Q: What does PET-MAD-S 1.6 (machine-learned potential) give for Ta2VMo3 (P4/mmm)?
A: The cell volume per atom is 16 Å³/atom.

Q: What does DFT-PBEsol give for MgHf2Zr (P4mm)?
A: The cell volume per atom is 22 Å³/atom.

Task: estimate the DFT-HSE06 result for Cs2SnBr4I2 (I4/mmm).
Answer: cell volume per atom 42 Å³/atom

Q: What does DFT-PBEsol give for β-ZrSi (Cmcm)?
A: The cell volume per atom is 17 Å³/atom.
In experiments on it, the volume is 17.49 Å³/atom (diffraction).

Task: estimate the SOGGA result for Tl3Sb2AsTe6 (C2/m).
Answer: cell volume per atom 31 Å³/atom

Task: estimate the MACE-MPA-0 (machine-learned potential) result for CaLaAgTe3 (Cmcm).
Answer: cell volume per atom 32 Å³/atom

Task: estimate the PET-OMat-S (machine-learned potential) result for CdZn4S3Se2 (I-4m2).
Answer: cell volume per atom 23 Å³/atom

Task: estimate the BEEF-vdW result for BaSrCu2Ge6 (Amm2).
Answer: cell volume per atom 22 Å³/atom

Task: estimate the PET-OMat-S (machine-learned potential) result for WIr (P4/mmm).
Answer: cell volume per atom 15 Å³/atom
In the lab, WIr (Pmma) shows a volume of 14.78 Å³/atom (diffraction).

Task: estimate the PET-OMat-S (machine-learned potential) result for CoPd (P2_1/m).
Answer: cell volume per atom 13 Å³/atom

Q: What does EAM (force field) give for Fe2CoNi (R3m)?
A: The cell volume per atom is 11 Å³/atom.

Q: What does DFT-r2SCAN give for Ir3Co4 (R3m) (remark: doubtful)?
A: The cell volume per atom is 13 Å³/atom.